Y8CAs3Se3 in R-3m / r²SCAN+rVV10 / colour CIELAB (L*) 56 / colour CIELAB (a*) -6 / colour CIELAB (b*) -10 / colour CIELAB (C*) 11
monoclinic Cd2SrRb2S4 in C2/m / r²SCAN + SOC / valence spin splitting 0.00 meV / valence spin splitting coefficient α 0.00 eV Å / conduction spin splitting 0.00 meV / conduction spin splitting coefficient α 0.00 eV Å
NaSmP4O12 in P21/c / r2SCAN / volume 12.9 Å³/atom; vs experiment: volume 12.88 Å³/atom (293 K, diffraction)
tetragonal TiLaPO in P4/nmm / r2SCAN / elastic constant (C11) 163 GPa / elastic constant (C12) 69.3 GPa / elastic constant (C13) 55.1 GPa / elastic constant (C33) 126 GPa / elastic constant (C44) 34.1 GPa / elastic constant (C66) 59.1 GPa
Pd4BiSb in C2/m / HSE06 / calculated band gap with spin-orbit coupling 0.00 eV
orthorhombic GaNd3O6 in Cmc2_1 / HSE06 (remark: 4f levels left out) / calculated band gap 5.29 eV
monoclinic InLaBaS4 in P2_1/m / r²SCAN+rVV10 (remark: elastically unstable) / density 4.49 g/cm³
MnRu4Ga3 in I4/mmm / r2SCAN / volume 13.4 Å³/atom